| formula | symmetry | case | experiment | method | remark | result |
|---|---|---|---|---|---|---|
| Nb3Li2O3 | No. 10 | - | - | r2SCAN | - | volume 11.2 Å³ per atom |
| Ru3Te5 | No. 36 | - | - | the learned potential PET-OMATPES, at its own relaxed structure and not DFT's | - | volume in a learned potential, at its own relaxed structure 22.49 Å³ per atom; formation energy in a learned potential, at its own relaxed structures -0.351 eV per atom; energy above rivals in a learned potential, at its own relaxed structures 51 meV per atom |
| HfGaScO5 | No. 139 | - | - | r2SCAN | - | net moment 0.00 μB per atom |
| SnIn4Te3 | No. 140 | - | - | r2SCAN+rVV10 | - | bulk modulus 34 GPa |
| ZrScYO5 | No. 36 | - | - | r2SCAN | - | calculated band gap 5.06 eV |
| SrK2Si4 | No. 198 | - | - | r2SCAN | - | density 2.22 g/cm³; energy above competing phases 24 meV/atom; cohesive energy 3.41 eV/atom |
| Mo2Te3 | No. 11 | - | - | r2SCAN+rVV10 | - | volume 23.2 Å³ per atom |
| MoCu2Te5 | No. 2 | - | - | r2SCAN+rVV10 | - | volume 25.8 Å³ per atom |
| Y5Si2 | No. 15 | - | - | r2SCAN | - | net moment 0.00 μB per atom |
| Fe3MnTiZr | No. 160 | - | - | r2SCAN | - | energy of formation -0.20 eV per atom |
| Ru7La3 | No. 193 | - | - | r2SCAN | - | energy of formation 0.14 eV per atom |
| Mo2BaO7 | No. 2 | - | - | r2SCAN | - | volume 15.4 Å³ per atom |
| Sn2ZnSb2 | No. 141 | - | - | r2SCAN+rVV10 | - | net moment 0.00 μB per atom |
| Ga7InAs8 | No. 216 | - | - | HSE06 | - | net moment 0.00 μB per atom |
| Co2FeSi | Fm-3m | (210) surface | - | r2SCAN | - | work function 4.45 eV |
| SrInRuO5 | C2/m | - | - | r2SCAN | - | energy of formation -1.89 eV per atom |
| Ni9Ba | No. 147 | double counting: fixed, bands: pbesol, kelvin: 600 | - | PBEsol+DMFT at 600 K with a fixed double counting, paramagnetic | - | paramagnet's gap by DMFT 0.0 eV; mass enhancement by DMFT 1.98; electronic heat capacity coefficient γ by DMFT, per formula unit 168.0 mJ/(mol K²); paramagnet's largest lasting local moment along one axis by DMFT 0.31 μB; largest instantaneous local moment along one axis by DMFT 1.04 μB |
| FeO | C2/c | - | FeO (Fm-3m): ordered moment = 4.03 μB (for Fe, for the composition Fe₀.₉₉O, at 8 K, by neutron diffraction, on a powder) | r2SCAN+U | - | largest atomic moment 3.37 μB; magnetisation 0.00 T; lead of parallel spins over the best other order -60 meV per magnetic atom |
| V5Mn2Zn3 | Pmm2 | - | - | r2SCAN | - | energy of formation -0.11 eV per atom |
| PdLaSb | No. 216 | - | - | r2SCAN | - | energy of formation -1.25 eV per atom |
| AlCu8Ni3Mn4 | No. 123 | - | - | r2SCAN | the magnetic order is undecided | net moment 0.00 μB per atom |
| Mn2Re4O16(O2)·12H2O | No. 2 | - | - | r2SCAN+rVV10 | - | shear modulus 8 GPa; Young's modulus 21 GPa |
| Co3Si5 | No. 166 | compare: mixture | - | BEEF-vdW | - | formation energy in BEEF-vdW -0.405 eV per atom; spread of the formation energy over BEEF-vdW's ensemble 0.177 eV per atom; spread of the energy above the mixture of its competing phases 14 meV per atom; share of the ensemble in which it lies below the mixture of its competing phases 6 % |
| FeVO3 | R32 | - | - | r2SCAN+U | - | density 5.05 g/cm³; energy above competing phases 26 meV/atom |
| GaZrSi2 | No. 63 | - | - | r2SCAN | - | density 5.26 g/cm³; energy above competing phases 81 meV/atom; cohesive energy 4.89 eV/atom; states at Fermi level 0.32 per eV per atom |
| BiSb2Se5 | No. 58 | - | - | r2SCAN+rVV10 | - | density 6.27 g/cm³; energy above competing phases 26 meV/atom; cohesive energy 3.00 eV/atom |
| PtTe | No. 166 | - | - | r2SCAN | - | bulk modulus 55 GPa |
| Nd2PdPb | P21/m | - | - | r2SCAN | - | energy of formation -0.79 eV per atom |
| InMg2CuTe4 | No. 121 | - | - | r2SCAN | - | density 4.78 g/cm³; energy above competing phases 22 meV/atom; cohesive energy 3.04 eV/atom |
| HfBa2OS3 | No. 71 | - | - | r2SCAN | - | energy of formation -2.59 eV per atom |
| CrLu3Pr3SbTe | No. 58 | (1 0 0)-oriented surface | - | r2SCAN | - | surface energy 0.75 J/m² |
| NbTi2O5 | No. 7 | - | - | r2SCAN+U | - | net moment 0.00 μB per atom |